First-principles data

| Compound | Space group | System | Theory | Remark | Incompressibility [GPa] | observed |
|---|---|---|---|---|---|---|
| CuAgAl$_2$Te$_4$ | Aem2 | - | PET-MAD-S 1.6 (machine-learned potential) | - | 47 | - |
| Sc$_2$RuPt | Fm$\bar{3}$m | - | PET-MAD-S 1.6 (machine-learned potential) | - | 140 | - |
| PaAsTe | P4/nmm | - | SevenNet-l3i5 (machine-learned potential) | - | 70 | - |
| MgCdHg$_2$S$_4$ | P3m1 | - | MACE-MPA-0 (machine-learned potential) | - | 51 | - |
| Ag$_5$Sn$_4$ | I4/mmm | - | PET-OMAD-S (machine-learned potential) | - | 73 | - |
| Hf$_2$Mn | I4/mmm | - | r2SCAN | - | 132 | - |
| PbAs$_2$S$_4$ | R$\bar{3}$m | - | r2SCAN+rVV10 | - | 43 | - |
| Ta$_3$Co$_4$Ge$_2$Si$_2$ | Immm | on the lattice of Zr3Co4Ge2Si2 | MACE-MPA-0 (machine-learned potential) | - | 140 | - |
| Ti$_2$V$_3$Fe | R$\bar{3}$m | - | r2SCAN | - | 182 | - |
| Mg$_2$GdAu | I4/mmm | - | HSEsol | - | 67 | - |
| Sc$_9$Al$_3$N$_2$ | P$\bar{3}$m1 | - | MACE-MPA-0 (machine-learned potential) | - | 80 | - |
| SrLaLiSTe2 | Cmcm | - | PET-OMAD-S (machine-learned potential) | - | 40 | - |
| Y$_6$Al$_3$O$_2$ | I4/mmm | on the lattice of Y6In3O2 | PBEsol | - | 58 | - |
| RuGa$_2$ | P4/mmm | - | PBEsol | - | 129 | - |
| Ba4PtAu | C2/m | - | r2SCAN | - | 14 | - |
| MoFe2Ge | Ama2 | - | PET-OMat-S (machine-learned potential) | - | 151 | - |
| Ca2IrO4 | I4/mmm | - | LDA | - | 182 | - |
| LuFeSi | P4/nmm | - | PBEsol | - | 117 | - |
| Ga$_5$ScN$_6$ | Pmm2 | on the lattice of Ga5AlN6 | PBEsol | - | 222 | - |
| TeBiCl | P3m1 | - | r2SCAN+D3(BJ) | - | 23 | TeBiCl (hexagonal layered low-pressure phase, P63mc): bulk modulus = 29 GPa (high-pressure powder XRD) |
| Ni$_8$Al | I4/mmm | - | r2SCAN | - | 209 | - |
| Sc$_2$ZnAl | P4/mmm | - | PBEsol | - | 83 | - |
| SrTlO$_3$ | Pm$\bar{3}$m | on the lattice of BaTlO3 | PBEsol | - | 87 | - |
| Sr$_2$Mn$_4$SnSi$_3$ | Amm2 | - | PET-OMat-S (machine-learned potential) | - | 50 | - |
| Ba$_4$SrO$_5$ | I4/m | - | MACE-MPA-0 (machine-learned potential) | - | 66 | - |
| TaNbCo4 | P-3m1 | - | r2SCAN | - | 180 | - |
| YNbNi$_2$Sn$_2$ | R3m | - | MACE-MPA-0 (machine-learned potential) | - | 117 | - |
| Ta5W4Al | P4/mmm | - | SevenNet-l3i5 (machine-learned potential) | - | 245 | - |
| joséite-B (Bi$_4$Te$_2$S) | - | on the lattice of Sb4Te2S | PET-OMat-S+D3(BJ) (machine-learned potential) | doubtful: it relaxed to a cell whose proportions differ from the given one's by over 8% | 73 | - |
| IrCu5 | P4/mmm | - | PET-OMAD-S (machine-learned potential) | - | 181 | - |
| MgLaNO | Pca2$_1$ | - | r2SCAN | - | 102 | - |
| ZrMnNi$_2$ | Pmmm | - | SevenNet-l3i5 (machine-learned potential) | not the ground state | 176 | - |